DFT results

Task: estimate the r2SCAN result for Cd4Pb3S6Se (space group R3m).
Answer: mean atomic volume 29.6 Å³ per atom

Q: What does r2SCAN+rVV10 give for MoO3 (space group Cmcm) (-0.5% uniaxial strain along [010])?
A: The mean atomic volume is 12.2 Å³ per atom.
In the lab, unstrained MoO3 (Pnma) shows a volume of 12.69 Å³/atom (diffraction).